We ran HSE06 on intermetallic HfPd4Au [F-43m, No. 216] and found that its density of states within about 0.2 eV of the Fermi energy is 0.327 states/eV per atom, its G_H is 60.35 GPa, its Hill Young's modulus E_H is 162.6 GPa, its elastic tensor component C11 is 245.4 GPa, its elastic tensor component C12 is 142.7 GPa and its elastic tensor component C44 is 67.22 GPa.

We ran PBEsol on Fe [Fm-3m, No. 225] (at a pressure of 7.5 GPa) (remark: doubtful) and found that its B_0 is 354 GPa. As measured, Fe (α, Im-3m) at ambient pressure has a bulk modulus of 170 GPa.

When GaYO2S [P4mm, No. 99] is calculated with PBEsol, the frequency of the lowest Γ-point optical mode (negative values denote imaginary frequencies) is 157.5 1/cm, the one-third of the trace of the high-frequency dielectric tensor is 5.107, the lattice thermal conductivity (κ_xx + κ_yy + κ_zz)/3 at 300 K is 14.71 W/(m·K), the lattice thermal conductivity perpendicular to the c axis at 300 K is 16.39 W/(m·K), the lattice thermal conductivity parallel to c (300 K) is 11.37 W/(m·K) and the average κ_L at 300 K (isotopically pure) is 14.78 W/(m·K).

When PtSSe [C2/m, No. 12] ((100)-plane biaxial strain: +2.4%) is calculated with PET-OMat-S+D3(BJ) (machine-learned potential) (remark: without LO-TO splitting), the highest optical phonon frequency at Γ is 316 1/cm.

We ran PBEsol on NaLaAuP [F-43m] and found that its frequency of the lowest Γ-point optical mode (negative values denote imaginary frequencies) is 83.77 1/cm and its refractive index difference n_e − n_o is 0.000.

When intermetallic SrCaAu2Zn [Imm2, No. 44] (uniaxial strain ε = +1% along [001]) is calculated with r2SCAN+SOC, the density of states within about 0.2 eV of the Fermi energy is 0.427 states/eV per atom, the energy difference ΔE with respect to the unstrained lattice is 0.471 meV/atom and the axial stress under uniaxial loading (tensile positive) is 0.639 GPa.

We ran SOGGA on W2VB4 [Immm] and found that its cell volume per atom is 9.2 A^3/atom.

We ran r2SCAN on Sr2InNbO6 (strontium indium niobium oxide) [Fm-3m, No. 225] and found that its calculated minimum direct band gap is 4.194 eV.

We ran PBEsol on BaPtAu4 [Cmmm] (at 4 GPa) (remark: without LO-TO splitting) and found that its highest optical phonon frequency at Γ is 193 1/cm.

We ran HSE06 on InGaAlP3 [P3m1] (+1.5% biaxial strain in the (0001) plane) and found that its calculated band gap is 1.85 eV.

We ran MACE-MPA-0 (machine-learned potential) on In2O3 (indium oxide) [Pmma, No. 51] and found that its cell volume per atom is 13.8 A^3/atom. Experimentally, In2O3 (R-3c) has a volume of 12.61 Å³/atom (diffraction).

When rhombohedral Al4C3 (uniaxial strain ε = +1% along [11-20]) is calculated with PBEsol on HSE06 bands+SOC, the isotropic average of the electron mobility at T = 300 K is 218.8 cm² V⁻¹ s⁻¹, the μ_e along the stress axis at 300 K is 445.0 cm² V⁻¹ s⁻¹, the average electron mobility perpendicular to the stress at 300 K is 105.7 cm² V⁻¹ s⁻¹, the 300 K hole mobility μ_p, avg. over crystal directions is 45.75 cm² V⁻¹ s⁻¹, the μ_p (∥ stress, 300 K) is 28.20 cm² V⁻¹ s⁻¹ and the average μ_h normal to the stress axis at 300 K is 54.52 cm² V⁻¹ s⁻¹.

We ran r2SCAN on intermetallic W5Nb4 [C2/m, No. 12] and found that its crystallographic density D_x is 14.26 g/cm3, its average nearest-neighbor distance is 2.762 Å, its lattice constant a is 10.20 Å, its lattice parameter b is 3.212 Å, its unit-cell edge length c is 9.683 Å and its β angle of the conventional unit cell is 108.6 deg.

When CsRb2ReO4 (cesium rubidium rhenium oxide) [I-4, No. 82] ((001)-plane biaxial strain: +0.8%) is calculated with MACE-MPA-0+D3(BJ) (machine-learned potential), the energy difference ΔE with respect to the unstrained lattice is 0.557 meV/atom and the ⟨σ_∥⟩ (tension positive) is 0.502 GPa.

When FrCoF6 (francium cobalt fluoride) [R-3, No. 148] is calculated with HSE06, the calculated band gap is 2.93 eV.

When intermetallic NbMo2 [Fmmm, No. 69] is calculated with PET-OMAD-S (machine-learned potential) (remark: without LO-TO splitting), the highest optical phonon frequency at Γ is 227 1/cm.